| crystal | space group | system | functional | computed VBM–CBM gap [eV] | measured |
|---|---|---|---|---|---|
| ordered PbS0.5Se0.5(100) slab | P4/nmm, No. 129 | 6.4 Å thick layer | HSE06@PBE | 1.12 | bulk PbS0.5Se0.5 (alloy, Fm-3m): band gap 0.33 eV (300 K) |
| MgO | Fm-3m | (001) surface, 8.5 Å film | HSE06@PBE | 5.08 | bulk MgO (rock-salt, Fm-3m): band gap 7.8 eV (approximate) |
| Au1 Pd1 Sn2(11-20) slab | P-3m1, No. 164 | 4.2 Å thick layer | GGA-PBE | 0.00 | - |
| 3R-WS2 | R3m | sheet, 2 layers | HSE06@PBE | 1.89 | WS2 (R3m): optical gap 2.02 eV (film, 1 layer, photoluminescence band centre) |
| ordered BiBr0.5I2.5 | Cm, No. 8 | - | LDA+SOC | 1.09 | - |
| S5 Se1 Zr3 | - | 2D form | HSE | 1.75 | - |
| Cd2 Hg2 Mg1 Se8 Zn3 | Cm, No. 8 | - | r²SCAN | 0.86 | - |
| ordered CaTe0.5Se0.5 | P4/mmm, No. 123 | - | LDA | 1.44 | - |